First-principles data

Within DFT (PBE), a Si-for-C substitution (Si$_{C}$) in C$_2$N$_3$Nb$_5$ (P-6m2, No. 187) (site fraction 1/8) is found to have an average DOS within approximately ±0.4 eV of the Fermi level of 0.451 states/eV per atom.
A free-standing 2D crystal of GeS$_2$ (P4$_2$/nmc, No. 137) (thickness 1 layer) was studied in PBE+D3(BJ), where its cleavage energy E$_{cl}$ equals 0.3 J/m².
The (11-20) surface of MgSnN2 (R3m) (6.8 Å film) was studied in HSE06 hybrid DFT, where its computed minimum direct band gap equals 1.381 eV. In the lab, bulk MgSnN2 (alloy, Fm-3m) shows a band gap of 2.3 eV.
Within AM05, a vanadium-for-Ti substitution in CuNa$_2$S$_4$Ti (P-6m2, No. 187) (site fraction 1/4) (remark: doubtful) is found to have an average DOS within approximately ±0.4 eV of the Fermi level of 0.545 states/eV per atom.
a (1 0 1)-oriented C16 NiZr$_2$ surface (t$_{film}$ = 4.1 Å) was studied in r2SCAN meta-GGA (remark: doubtful: it includes the strain energy of another functional's geometry), where its surface energy σ equals 1.8 J/m².
Zn2Cd2S3Se (Cm) was studied in optB88-vdW, where its CBM effective mass equals 0.11 m₀.
Within DFT (PBE), Na2TaNbO6 (Fm-3m) is found to have a polycrystalline shear modulus in the Voigt-Reuss-Hill approximation of 107.6 GPa, an E$_{VRH}$ of 271.1 GPa, an elastic stiffness coefficient c$_{11}$ of 420.6 GPa, an elastic stiffness coefficient c$_{12}$ of 71.89 GPa, an elastic stiffness coefficient c$_{44}$ of 77.08 GPa and a maximum phonon frequency at Γ (simulation cell) of 928.4 1/cm.
A neutral N vacancy (V$_{N}$) (next to 1 Al and 5 Sc) in AlN$_4$Sc$_3$ (Cmmm, No. 65) (32-atom supercell) was studied in DFT (PBE), where its computed widest band gap in the vicinity of the Fermi level equals 0.262 eV and its computed energy gap between occupied and unoccupied states equals 0.000 eV.
Within DFT (PBEsol), Sc substituting for Zr in HfZr2Se6 (P-3m1) (1 in 8) (remark: doubtful: it includes the strain energy of another functional's geometry) is found to have a substitutional energy of 0.0 eV.
Within DFT (PBEsol), a (1 0 0)-oriented BaNiS$_2$ surface (P4/nmm, No. 129) (t$_{film}$ = 4.3 Å) is found to have a mean nearest-neighbour distance of 2.385 angstrom, a height difference between the highest and lowest nuclei in the film of 2.467 angstrom and a min. internuclear distance of 2.191 angstrom.
Within PBE+D3(BJ), a (1 0 0)-oriented MgO$_2$Zn surface (Pmn2$_1$, No. 31) (t$_{film}$ = 5.0 Å) (remark: doubtful: it includes the strain energy of another functional's geometry) is found to have a surface energy σ of 1.6 J/m².
Within DFT (PBEsol), the (100) surface of PbSnS2 (C2/m) (8.2 Å film) is found to have a surface energy σ of 0.3 J/m².